formula & symmetry & case & observed & functional & remark & result \\
\hline
TiNb2HfO8 & #35 & +4.5% biaxial strain parallel to (010), zero out-of-plane strain & - & DFT (PBEsol) & - & net magnetic moment 0.17 μB per atom \\
VZrSiGe & #25 & P = 7.5 GPa & - & DFT (PBE) & - & density of states within about 0.2 eV of the Fermi level 0.524 states/eV per atom \\
PtPd3CuAl3 & P4mm & -3.6% biaxial strain in the (100) plane, other dimensions held & - & r2SCAN meta-GGA & doubtful & energy relative to the unstrained cell 45.56 meV/atom \\
LaCoO3 & R-3c & - & - & DFT (PBE) & - & density of states within about 0.2 eV of the Fermi level 0.755 states/eV per atom; spin polarisation near the Fermi level -69.79 %; largest spin moment on one atom 1.111 μB \\
AuO2 & Cmcm & - & - & rev-vdW-DF2 & - & density of states within about 0.2 eV of the Fermi level 0.783 states/eV per atom \\
InAg2 & #194 & - & - & r2SCAN meta-GGA & - & volume 19.1 Å³ per atom \\
Zr2Nb3C2N3 & R3m & -2% biaxial strain in the (11-20) plane & - & r2SCAN meta-GGA & - & volume 11.2 Å³ per atom \\
Fe2OF3 & #31 & - & - & r2SCAN meta-GGA & not the ground state; doubtful & net magnetic moment 1.50 μB per atom \\
rock-salt NiO & - & (001) in-plane biaxial strain of +1% & - & rigid-ion Morse (force field) & not the ground state & energy relative to the unstrained cell 2.095 meV/atom; mean in-plane stress, positive in tension 3.552 GPa \\
Hf3Zr2N5 & C2/m & -2.4% uniaxial strain along [001] & - & optB88-vdW & - & density of states at the Fermi level 0.289 states/eV per atom \\
HfPtS4 & P3m1 & on the lattice of HfSnS4 & - & rev-vdW-DF2 & doubtful & hole mass (harmonic mean over directions) 1.565 m_e \\
SnSi5 & #11 & (001) in-plane biaxial strain of +2% & - & r2SCAN meta-GGA & - & longest distance from Si to its first shell of neighbours 2.612 Å; strain normal to the (001) plane -0.884 % \\
Mo2Nb2CN3 & #10 & +2% axial strain along [010] at fixed cross-section & - & DFT (PBE) & - & mean distance to the nearest neighbour 2.191 Å; shortest distance from C to its first shell of neighbours 2.185 Å; longest distance from C to its first shell of neighbours 2.207 Å \\
SnCuAu2 & #25 & - & - & DFT (PBE) & - & density of states within about 0.2 eV of the Fermi level 0.286 states/eV per atom \\
PbTeO3 & #11 & -2% uniaxial deformation along [010] & unstrained PbTeO3 (C2/c): volume 17.46 Å³/atom (295 K, diffraction) & SevenNet-0 (machine-learned potential) & - & volume 18.0 Å³ per atom \\
SnAuInLi & #216 & - & - & DFT (PBEsol) & doubtful & mean Fermi velocity 8.716 10⁵ m/s \\
Ta2NaKS6 & #123 & P = 4 GPa & - & r2SCAN+D3(BJ) & doubtful & density of states within about 0.2 eV of the Fermi level 0.257 states/eV per atom \\
Ta2O5 & Cmmm & +1.6% uniaxial strain along [100] & unstrained Ta2O5 (Pmmm): volume 12.73 Å³/atom (diffraction) & r2SCAN meta-GGA & - & volume 14.0 Å³ per atom \\
MnP-type FeAs & #62 & (001) in-plane biaxial strain of +0.8% & - & DFT (PBEsol) & doubtful & density of states within about 0.2 eV of the Fermi level 0.357 states/eV per atom \\
HfMn2V & #225 & - & - & BLYP & doubtful & formation energy -0.16 eV per atom \\
Sr2MgWO6 & I4/m & -1% biaxial strain in the (001) plane & unstrained Sr2MgWO6 (I4/m): optical gap 3.6 eV (onset of absorption, approximate) & revPBE+SOC & - & calculated smallest direct gap 3.072 eV \\
Hf2ZrMoO8 & Amm2 & - & - & HSE06@PBE & - & largest spin moment on one atom 1.659 μB \\
ZnMn & #221 & - & - & PET-OMat-S (machine-learned potential) & not the ground state; without LO-TO splitting & highest zone-center phonon frequency 225 cm⁻¹ \\
Cu2CdSnO4 & C2/m & -1% biaxial strain in the (001) plane & - & PBEsol+U & - & energy relative to the unstrained cell 1.932 meV/atom; mean in-plane stress, positive in tension -2.110 GPa \\